First-principles data

PBEsol run on ordered Ga₀.₅Al₁.₅O₃ in #8, -1.5% (001) biaxial strain finished: elastic strain energy = 5.280 meV atom⁻¹, average in-plane stress (tensile positive) = -5.476 GPa
PBEsol run on BaMnSb2 in I4/mmm, +1.5% uniaxial strain along [110], other dimensions held finished: largest single-site spin moment (m_max) = 3.645 μB, elastic strain energy = 1.711 meV atom⁻¹, axial stress under uniaxial loading (tensile positive) = 1.283 GPa; vs lab value: BaMnSb2 (I4/mmm): ordered moment = 3.95 μB (for Mn, at 4 K, by neutron diffraction, on a single crystal)
CHGNet 0.3.0 (machine-learned potential) run on K2AgFeF6 in Fm-3m, +2% uniaxial strain along [111], other dimensions held (remark: not the ground state) finished: elastic strain energy = 0.866 meV atom⁻¹, axial stress under uniaxial loading (tensile positive) = 0.818 GPa
PBE+U run on HfO₄W in #65 finished: electronic density of states near the Fermi level (within about 0.2 eV) = 0.703 states/eV per atom
r2SCAN run on ThGa in Pnma finished: a-axis lattice constant = 16.42 angstrom, lattice parameter b = 4.126 angstrom, c lattice constant = 6.073 angstrom, density ρ = 9.743 g/cm^3, average nearest-neighbor distance ⟨dNN⟩ = 2.875 angstrom, min. Th–1NN distance = 3.124 angstrom; vs lab value: a = 16.346, b = 4.136, c = 6.053 Å (diffraction, on the paper's own axes)
r2SCAN run on N₈SiTi₅ in #216, -1% (001) biaxial strain finished: average electron effective mass = 0.31 m0
r2SCAN run on ordered Sn₀.₂₅Si₀.₂₅Ge₀.₅ in #25, -3% biaxial strain parallel to (010), zero out-of-plane strain finished: elastic strain energy = 26.18 meV atom⁻¹, average in-plane stress (tensile positive) = -5.760 GPa
GFN1-xTB (tight binding) run on InGa2N3 in I-4m2 (remark: without LO-TO splitting) finished: ω_max(Γ) = 471 cm^-1
MACE-MPA-0 (machine-learned potential) run on CoMn₂Sn in #216 finished: ΔHf = 0.03 eV atom⁻¹
revPBE run on BrNiS, isolated sheet finished: electronic density of states near the Fermi level (within about 0.2 eV) = 0.681 states/eV per atom
PBEsol run on HfVCSi in R3m finished: volume = 13.3 Å³ per atom
PBEsol run on AsBInSb in #160 finished: ΔHf = 0.22 eV atom⁻¹